Calculated properties

Task: estimate the PBE result for HfSiN2O (Cc) (remark: doubtful: the result may have an error that comes from the set-up or the analysis).
Answer: effective mass of electrons 0.83 mₑ

Q: What does optB88-vdW give for a neutral calcium monovacancy in CaCuO2 (P4/mmm) (32-atom simulation cell)?
A: The average DOS within approximately ±0.4 eV of the Fermi level is 0.256 states/eV per atom.

Q: What does PBE give for δ′-NbN (P63/mmc)?
A: The cell volume per atom is 10.7 Å^3/atom.
Measurements on it find a volume of 10.55 Å³/atom (diffraction).

Q: What does PBEsol give for Ta3C2N (R32)?
A: The average DOS within approximately ±0.4 eV of the Fermi level is 0.607 states/eV per atom, the GH is 194.2 GPa, the isotropic Young's modulus in the Voigt–Reuss–Hill (VRH) scheme is 486.2 GPa, the maximum zone-centre vibrational frequency of the computational cell is 606.4 cm^-1, the TaN–TaC mixing energy (P-6m2 endmembers as reference) is -24.20 meV/atom and the Poisson's ratio νH in the Hill approximation is 0.252.

Task: estimate the PBE+D3(BJ) result for W2MoS3Se3 (Cm).
Answer: lattice constant a 12.59 angstrom, b-axis lattice constant 3.220 angstrom, c 9.642 angstrom, ρ 7.911 g/cm^3, average nearest-neighbor distance 2.442 angstrom and β angle of the conventional unit cell 121.2 degrees

Task: estimate the PBE result for the (100) face of FeNiB2 (I-4m2) (d_slab = 4.4 Å).
Answer: WF 4.92 eV

Q: What does PBEsol give for a neutral strontium monovacancy in cubic SrTiO3 (Pm-3m) (40-atom simulation cell, with respect to the elemental phases)?
A: The formation enthalpy is 8.72 eV.

Task: estimate the PBEsol result for Bi substituting for Sn (next to 2 C) in SnSi2CGe2 (Cm) (25% Bi).
Answer: average DOS within approximately ±0.4 eV of the Fermi level 0.231 states/eV per atom

Q: What does r2SCAN give for AlB2-type TiB2?
A: The average DOS within approximately ±0.4 eV of the Fermi level is 0.128 states/eV per atom.

Task: estimate the r2SCAN result for the (010) face of BaSeS (Cc) (d_slab = 4.9 Å).
Answer: E_vac − E_CBM 3.48 eV

Q: What does PBE give for the (100) surface of NbW (Cmmm) (9.7 Å film)?
A: The WF is 3.85 eV.

Task: estimate the r2SCAN+D3(BJ) result for a sheet of CaHBr (P4/nmm) (2 layers).
Answer: ionization potential 7.16 eV

Q: What does PBEsol give for a substitutional phosphorus atom in Ge (P-3m1) (1 out of 36)?
A: The lattice constant a is 4.019 angstrom, the c is 6.567 angstrom, the average of the 4 shortest interatomic distances from the doping site is 2.417 angstrom and the relative variation of the volume per atom is -0.475 %.

Q: What does PBEsol give for a neutral Bi-on-Sb antisite in La2SbBi (R-3m) (28-atom cell)?
A: The average DOS within approximately ±0.4 eV of the Fermi level is 0.211 states/eV per atom.

Task: estimate the PBE result for an aluminum atom occupying a silicon lattice site in Si4Ge3C (P-43m) (1 out of 16).
Answer: lattice constant a 5.293 angstrom, mean distance between the dopant and the closest atom 2.080 angstrom and relative variation of the volume per atom 0.544 %

Task: estimate the PBEsol result for a gallium atom occupying a silicon lattice site in HfZr2SiO8 (I-4) (1 out of 4).
Answer: substitutional energy 4.83 eV

Task: estimate the LDA result for the (10-11) face of B6P (R-3m) (d_slab = 9.5 Å).
Answer: WF 5.93 eV

Task: estimate the PBE0 result for In2PAs (Pm).
Answer: calculated band gap 1.49 eV

Q: What does PET-OMAD-S (machine-learned potential) give for the (11-20) face of TiMoN2 (P-6m2) (d_slab = 4.3 Å)?
A: The surface energy γ is 2.33 J/m².

Q: What does MACE-MPA-0 (machine-learned potential) give for the (111) face of fcc Cu (d_slab = 12.4 Å)?
A: The surface energy γ is 1.23 J/m².
In experiments on Cu (Fm-3m), the mean surface energy is 1.67 J/m² (near melting point).

Q: What does r2SCAN give for a (001) film of MoCo2B4 (about 12 Å thick)?
A: The average DOS within approximately ±0.2 eV of the Fermi level is 0.359 states/eV per atom.

Q: What does PBE give for the (100) surface of FeB-type TiSi (Pnma) (13.1 Å film)?
A: The average DOS within approximately ±0.2 eV of the Fermi level is 0.555 states/eV per atom.

Task: estimate the PBE result for the (110) surface of Heusler FeCo2Ge (Fm-3m) (8.1 Å film).
Answer: surface energy γ 1.61 J/m²

Task: estimate the LDA result for a two-dimensional crystal of HfZrTiS6 (R3) (1-layer).
Answer: ionization potential 6.30 eV

Q: What does rev-vdW-DF2 give for a two-dimensional crystal of GeBiSbTe4 (P2/m) (number of layers: 2)?
A: The ionization potential is 4.88 eV.

Q: What does PBE give for the (111) surface of antifluorite K2Se (Fm-3m) (4.3 Å film) (remark: doubtful: it includes the strain energy of another functional's geometry)?
A: The surface energy γ is 0.13 J/m².

Task: estimate the revPBE result for the (110) surface of Ag (Fm-3m) (7.1 Å film) (remark: doubtful: it includes the strain energy of another functional's geometry).
Answer: surface energy γ 0.68 J/m²
Experimentally, Ag (Fm-3m) has a mean surface energy of 1.14 J/m² (crystal-vapour).

Task: estimate the PBE result for the (11-20) face of TiCu (P-6m2) (d_slab = 8.1 Å).
Answer: average DOS within approximately ±0.2 eV of the Fermi level 1.217 states/eV per atom

Q: What does r2SCAN+D3(BJ) give for ordered W0.25Mo0.75S1.5Se0.5 (Cm)?
A: The lattice constant a is 25.65 angstrom, the b-axis lattice constant is 3.201 angstrom and the c is 5.541 angstrom.

Task: estimate the PBEsol result for the (010) face of ordered Sn0.5Si0.5O2 (Pc) (d_slab = 5.3 Å).
Answer: ionization potential 8.28 eV

Task: estimate the PBEsol result for the (10-10) surface of NiAs-type ScTe (P63/mmc) (14.0 Å film).
Answer: average nearest-neighbor distance 2.863 angstrom, separation of the film's two opposite outermost atomic planes 12.92 angstrom and shortest interatomic distance 2.806 angstrom

Task: estimate the PBE result for Ga4N3P (P3m1).
Answer: lattice constant a 3.370 angstrom and c 11.21 angstrom